Within SOGGA11, rhombohedral cadmium mercury zinc telluride (CdHg3ZnTe5) (R3m, #160) is found to have a directional harmonic mean hole mass ⟨1/mh*⟩⁻¹ of 0.146 mₑ.
orthorhombic lithium tantalum sulfide (LiTaS3) (Pnma, #62) was studied in r2SCAN, where its electron effective mass m* equals 0.65 mₑ.
trigonal ScGe2BiTe5 (P3m1, #156) (ε_biax = -1% in the (0001) plane) was studied in r²SCAN+rVV10, where its mean atomic volume equals 29.3 A^3/atom.
Within MS2, tetragonal VTlCsF2Br4 (I-4m2, #119) is found to have a maximum atom-resolved spin moment of 0.947 μ_B.
orthorhombic lithium metasilicate (Cmc2_1, #36) ([010] axis strained uniaxially by +3.6%) was studied in PBEsol, where its lowest ω_opt(Γ) (< 0 if imaginary) equals 202.0 cm⁻¹, its average ε∞ equals 2.711 and its directionally averaged long-wavelength refractive index equals 1.646. Experiment gives unstrained Li2SiO3 (Cmc21) a refractive index of 1.599 (at 589 nm, along c).
Within BEEF-vdW, tetragonal Sc-Cd-In compound Sc3Cd2In (P4/mmm, #123) (ε_biax = -1.2% in the (100) plane) is found to have a mean atomic volume of 22.5 A^3/atom.
Within PBEsol, cubic AgBGe4N4 (P-43m, #215) is found to have a lowest ω_opt(Γ) (< 0 if imaginary) of -46.07 cm⁻¹, an average ε∞ of 6.296, a directionally averaged long-wavelength refractive index of 2.509 and a double refraction (ne − no) of 0.000.
tetragonal manganese palladium nitride (MnPdN2) (I-42d, #122) ([100] axis strained uniaxially by -1.2%) was studied in PET-MAD-S 1.6 (machine-learned potential), where its E(ε) − E(0) equals -1.267 meV atom⁻¹ and its stress along the uniaxial loading direction (positive for tension) equals 0.829 GPa.
Mn6ZnGe (P-6m2) was studied in r2SCAN, where its density equals 6.642 g/cm3, its mean nearest-neighbour (NN) spacing equals 2.723 angstrom, its unit-cell parameter a equals 5.504 angstrom, its cell length c equals 4.456 angstrom and its mean bond length between the Zn site and its 12 nearest neighbours equals 2.741 angstrom.
Within r²SCAN+D3(BJ), trigonal ZrW2S5Te (P3m1, #156) is found to have a C33 of 48.71 GPa, a C44 of 12.15 GPa and a Voigt-Reuss-Hill Poisson ratio ν_VRH of 0.257.
Within HSE06, Ta4Fe2NiPtSn4 (I-4) is found to have a C33 of 319.9 GPa, a C44 of 84.18 GPa, a Voigt-Reuss-Hill Poisson ratio ν_VRH of 0.291, a vL (polycrystal) of 5.007 km/s, a transverse elastic wave velocity in the polycrystal of 2.717 km/s and an elastic Debye temperature θD of 344.6 K.
trigonal ZnHg3S2Te2 (P3m1, #156) (ε_biax = +2.4% in the (0001) plane) was studied in LDA, where its E(ε) − E(0) equals 8.159 meV atom⁻¹ and its mean biaxial stress (tension positive) equals 2.109 GPa.
CH8N4O4Se (P-1) (on the lattice of CH8N4O4S) was studied in HSEsol, where its calculated minimum direct band gap equals 6.019 eV.
tetragonal Mo-Ni-Ag compound MoNi2Ag (P4/mmm, #123) was studied in HSE06 (remark: doubtful: it includes the strain energy of another functional's geometry), where its heat of formation equals 0.22 eV atom⁻¹.
Mn3Sn (Fm-3m) (-4.5% uniaxial strain along [001]) was studied in PBEsol (remark: not the ground state; doubtful), where its density of states within about 0.2 eV of the Fermi energy equals 0.716 states/eV per atom, its Fermi-surface average of vF equals 1.843 10⁵ m/s, its spin polarization near the Fermi level equals 92.49 %, its maximum atom-resolved spin moment equals 2.917 μ_B, its E_MCA (positive: easy axis, negative: easy plane) equals -0.029 meV atom⁻¹ and its MCA energy density (+ easy axis, − easy plane) equals -0.362 MJ/m³. As measured, unstrained Mn3Sn (hexagonal, AB-stacked breathing kagome, P63/mmc) has an ordered moment of 3 μB (for Mn, neutron diffraction).
CaZn3O4 (Cm) was studied in LAK, where its calculated E_gap equals 1.96 eV.